compound & space group & functional & volume [Å^3/atom] & experiment \\
\hline
SnKP & P$\bar{6}$m2, #187 & r2SCAN+rVV10 & 29 & - \\
Lu3Pt5Al6 & Immm & r²SCAN & 17 & - \\
Co$_{4}$Fe$_{3}$Nb & Im$\bar{3}$m, #229 & PBE & 12 & - \\
PrSeS & P2$_{1}$/c, #14 & r²SCAN & 24 & - \\
PdMgCsF$_{5}$ & Cmcm, #63 & r2SCAN+rVV10 & 14 & - \\
CrAu$_{2}$F$_{7}$ & C2/m, #12 & r2SCAN+U & 16 & - \\
Na$_{2}$Ba$_{2}$O$_{6}$ & I2$_{1}$3, #199 & r²SCAN & 15 & - \\
PrCsTe$_{2}$ & R$\bar{3}$m, #166 & PBE & 43 & - \\
ZrTi4Zn2 & I4/mmm & r²SCAN & 17 & - \\
Mn2TaMoO6 & R3 & r2SCAN+U & 12 & - \\
Nb$_{2}$LiO$_{4}$ & P$\bar{3}$m1, #164 & r²SCAN & 11 & - \\
Cs3Rb2(SCN)5 & P1 & r²SCAN & 26 & - \\
Pb2NiIrO6 & C2/m & r²SCAN & 12 & - \\
OsLiO$_{3}$ & Pnnm, #58 & r²SCAN & 10 & - \\
Pb$_{3}$Lu & I4/mmm, #139 & r²SCAN & 28 & - \\
W$_{2}$K$_{3}$Cl$_{9}$ & R3, #146 & r2SCAN+U & 28 & W2K3Cl9 (P63/m): volume 25.86 Å³/atom (diffraction) \\